Calculated properties

Formula & Symmetry & System & Theory & Remark & IP [eV] & experiment \\
\hline
MgPb$_3$S$_4$(11-20) surface & R-3m & slab thickness = 4.0 Å & hybrid DFT (HSE06) & - & 5.57 & - \\
RbHS (rubidium bisulfide) & P2$_1$/m & (010) surface plane, slab thickness = 20.2 Å & hybrid DFT (HSE06) & - & 5.33 & - \\
InGa$_3$Se$_3$S & - & neutral Vac$_{\mathrm{S}}$ in a sheet, 48 atoms per supercell & HISS & doubtful & 6.05 & - \\
CsCaSbBr6 & P312 & (11-20) surface, 11.0 Å film & DFT-PBEsol & - & 6.47 & - \\
Mg$_3$N$_2$ (trimagnesium dinitride) & R-3c & (11-20) surface plane, slab thickness = 5.4 Å & r2SCAN+D3(BJ) & - & 2.86 & - \\
SrCa$_2$Te$_3$(001) surface & Immm & slab thickness = 20.4 Å & DFT-PBEsol & - & 4.39 & - \\
HfZrSSe$_3$ & Cm & sheet, N = 2 layers & DFT (LDA) & - & 5.89 & - \\
BaTiV$_2$O$_8$(110) surface & C2/m & slab thickness = 14.1 Å & DFT (r2SCAN) & doubtful: the cell isn't fully relaxed & 5.18 & - \\
KTe (dipotassium ditelluride) & P6$_3$/mmc & (11-20) surface plane, slab thickness = 8.3 Å & DFT (LDA) & - & 3.90 & - \\
Al$_5$P$_2$Sb$_3$(100) surface & I-4m2 & slab thickness = 4.2 Å & hybrid DFT (HSE06) & - & 5.41 & - \\
MgPbSnSe$_3$(11-20) surface & P3m1 & slab thickness = 6.2 Å & revTPSS & - & 4.58 & - \\
H$_3$CdSI$_3$ & P1 & sheet, N = 4 layers & DFT (LDA) & doubtful & 4.97 & - \\
Pd$_2$Se$_3$ & Cmcm & sheet, N = 3 layers & revTPSS & - & 4.73 & - \\
Ba$_2$SrSeO$_6$(110) surface & Fm-3m & slab thickness = 11.8 Å & DFT (r2SCAN) & - & 4.80 & - \\
CaGeO$_3$ (calcium metagermanate) & C2/c & (001) surface plane, slab thickness = 10.7 Å & DFT (r2SCAN) & - & 6.02 & - \\
B$_4$CO$_4$(110) surface & I-4 & slab thickness = 12.1 Å & DFT (r2SCAN) & - & 7.22 & - \\
Li$_5$ReN$_4$(010) surface & Pmmn & slab thickness = 13.4 Å & hybrid DFT (HSE06) & - & 4.73 & - \\
WSTe & - & neutral W$_{\mathrm{Te}}$ in a sheet, 48 atoms per supercell & hybrid DFT (HSE06) & doubtful & 5.51 & - \\
MgHg$_2$Zn$_2$Se$_5$(100) surface & I-4m2 & slab thickness = 6.2 Å & r2SCAN+D4 & - & 5.60 & - \\
Ca$_3$Zn$_2$As$_4$(010) surface & C2/m & slab thickness = 6.2 Å & DFT (r2SCAN) & - & 3.52 & - \\
ceria (ceric oxide) & Fm-3m & (311) surface plane, slab thickness = 9.8 Å & DFT-PBEsol & - & 5.30 & CeO2 (Fm-3m): ionisation energy = 8.1 eV (film, (100) face, photoelectron spectroscopy) \\
CdSnAsSb(11-20) surface & R3m & slab thickness = 4.4 Å & hybrid DFT (HSE06) & - & 5.41 & - \\
Hg2ZnS3 & Cmc21 & (010) surface, 3.5 Å film & rMS-RPBEl & - & 5.45 & - \\
Ba$_2$CdB$_2$O$_6$(100) surface & C2/m & slab thickness = 8.5 Å & DFT-PBEsol & - & 4.23 & - \\